Simulation summary

## Pd3CuIn2 (space group P3m1)
PBEsol results
average volume per atom: 16.4 Å³ per atom

## Nb<sub>4</sub>CoPtAl<sub>6</sub> (space group P-3m1), -0.8% biaxial strain parallel to (0001)
PBEsol results
density of states N(E) averaged over approximately E<sub>F</sub> ± 0.4 eV: 0.570 states/eV per atom
strain energy per atom: 2.110 meV per atom
mean in-plane normal stress in the tension-positive convention: -2.584 GPa

## TaHf2Cr4Mo (space group Pmmm), on the lattice of TaNb2Cr4Mo
PBEsol results
Debye temperature derived from elastic moduli: 294.1 K

## CdAlH<sub>5</sub> (space group Immm)
PET-MAD-S 1.6 (machine-learned potential) results
polycrystalline shear modulus in the Voigt-Reuss-Hill approximation: 19.88 GPa
E<sub>VRH</sub>: 53.56 GPa
Poisson's ratio ν<sub>H</sub> in the Hill approximation: 0.347
polycrystalline P-wave velocity: 5.093 km s⁻¹
aggregate shear-wave velocity V<sub>S</sub>: 2.466 km s⁻¹
Debye temperature derived from elastic moduli: 377.0 K

## OsIn<sub>3</sub> (space group P4<sub>2</sub>/mnm)
HSEsol results
m<sub>e</sub>*: 0.49 mₑ

## TlRuCrO<sub>6</sub> (space group P312)
r2SCAN results
enthalpy of formation: -1.33 eV atom⁻¹

## Mn<sub>3</sub>Ge (space group Pm-3m), uniaxial [001] strain of +1.5%
TM results
calculated band-gap energy: 0.00 eV
measured: unstrained Mn3Ge (phase not stated): band gap 0 eV (a metal, no gap)

## TaMnIrNi (space group Pmmm)
r2SCAN results
remark: doubtful
polycrystalline shear modulus in the Voigt-Reuss-Hill approximation: 101.0 GPa
E<sub>VRH</sub>: 263.4 GPa
m<sub>L</sub> (most magnetic element): 0.020 μ_B
Poisson's ratio ν<sub>H</sub> in the Hill approximation: 0.304
polycrystalline P-wave velocity: 4.938 km s⁻¹
aggregate shear-wave velocity V<sub>S</sub>: 2.621 km s⁻¹

## CaF<sub>2</sub> (space group Fm-3m), under uniaxial strain of +1% in the [111] direction, other dimensions fixed
HSE06 results
calculated band-gap energy: 9.29 eV
measured: unstrained CaF2 (Fm-3m): band gap 12.0 eV

## La<sub>2</sub>Cu<sub>3</sub>AlSn<sub>4</sub> (space group P-4m2)
PBEsol results
reflectance R at λ = 589 nm: 58.12 %
refractive index at 589 nm: 3.377
extinction coefficient at 589 nm: 3.619
refractive index at 193 nm: 0.944
extinction coefficient at 193 nm: 2.345

## Ta<sub>2</sub>CSeTe (space group P3m1)
HSE06+D3(BJ) results
remark: doubtful: it includes the strain energy of another functional's geometry
enthalpy of formation: -0.77 eV atom⁻¹

## RhNiAg<sub>2</sub>Al<sub>4</sub> (space group Imm2)
HSE06 results
calculated band-gap energy: 0.00 eV

## CoPdSi (space group P4/nmm)
SevenNet-0 (machine-learned potential) results
lowest ω<sub>opt</sub>(Γ) (< 0 if imaginary): 99.88 cm^-1

## Cu<sub>2</sub>RhAl<sub>3</sub> (space group P4/mmm), using the Ru<sub>2</sub>RhAl<sub>3</sub> cell parameters
r2SCAN results
average nearest-neighbor distance: 2.575 Å
average of the 8 shortest interatomic distances from the Cu site: 2.585 Å

## SnSb<sub>2</sub>Te<sub>4</sub> (space group R-3m), external pressure of 4.5 GPa
rev-vdW-DF2 results
calculated band-gap energy: 0.00 eV

## Yb2CN2O2 (space group P-3m1)
PBEsol results
average volume per atom: 12.9 Å³ per atom

## ZnHgSi<sub>2</sub>P<sub>4</sub> (space group I-4)
PET-OMat-S (machine-learned potential) results
average volume per atom: 20.5 Å³ per atom

## CdHg4Se2Te3 (space group C2/m)
v2-sregTM results
density of states N(E) averaged over approximately E<sub>F</sub> ± 0.2 eV: 0.455 states/eV per atom

## In<sub>4</sub>Al<sub>2</sub>PAs<sub>5</sub> (space group P3m1)
WC results
calculated min. direct gap: 0.226 eV

## Co2AlCu (space group P4mm)
HISS results
density of states N(E) averaged over approximately E<sub>F</sub> ± 0.2 eV: 0.329 states/eV per atom
near-E<sub>F</sub> spin polarization: -36.52 %
maximum spin magnetic moment on a single atom: 2.115 μ_B

## TiSe<sub>2</sub> (space group C2/m)
HSE06 results
calculated band-gap energy: 0.68 eV
measured: TiSe2 (P-3m1): band gap 0.07 eV

## Pt<sub>2</sub>NiCo<sub>3</sub> (space group C2/m)
PBEsol results
average volume per atom: 12.2 Å³ per atom

## Pb2Sn2MgS5 (space group R3m), at 4 GPa
r2SCAN results
volume strain ε<sub>V</sub>: -5.649 %

## W2Co2NiRh (space group C2), +1.6% biaxial strain in the (001) plane
r2SCAN+SOC results
density of states N(E) averaged over approximately E<sub>F</sub> ± 0.2 eV: 0.969 states/eV per atom
strain energy per atom: 10.62 meV per atom
mean in-plane normal stress in the tension-positive convention: 8.059 GPa

## ScFeC<sub>2</sub> (space group Amm2)
PBEsol results
average volume per atom: 10.2 Å³ per atom

## Ni3Si (space group Pm-3m)
MACE-MPA-0 (machine-learned potential) results
polycrystalline P-wave velocity: 6.565 km s⁻¹
aggregate shear-wave velocity V<sub>S</sub>: 3.507 km s⁻¹
Debye temperature derived from elastic moduli: 528.1 K

## C6H5BrN2 (space group P-1), at 4 GPa
rVV10 results
average volume per atom: 9.9 Å³ per atom

## Ruddlesden-Popper Ba2SnO4 (space group I4/mmm), +1.5% shear strain between [110] and [001]
PET-MAD-S 1.6 (machine-learned potential) results
strain energy per atom: 0.555 meV per atom
shearing stress: 0.736 GPa

## ScPtCuSn (space group F-43m)
rVV10 results
density of states N(E) averaged over approximately E<sub>F</sub> ± 0.2 eV: 0.373 states/eV per atom
Fermi velocity averaged over the Fermi surface: 5.228 10⁵ m/s

## Sn<sub>2</sub>VS<sub>4</sub>Te<sub>2</sub> (space group Cm)
rev-vdW-DF2 results
density of states N(E) averaged over approximately E<sub>F</sub> ± 0.2 eV: 0.414 states/eV per atom

## UBiTe (space group P4/nmm), +2% biaxial strain parallel to (001)
r2SCAN results
density of states N(E) averaged over approximately E<sub>F</sub> ± 0.2 eV: 0.868 states/eV per atom
near-E<sub>F</sub> spin polarization: 78.90 %
maximum spin magnetic moment on a single atom: 2.720 μ_B
strain energy per atom: 10.76 meV per atom
mean in-plane normal stress in the tension-positive convention: 2.620 GPa

## TbOF (space group Cmme)
N12 results
maximum spin magnetic moment on a single atom: 5.770 μ_B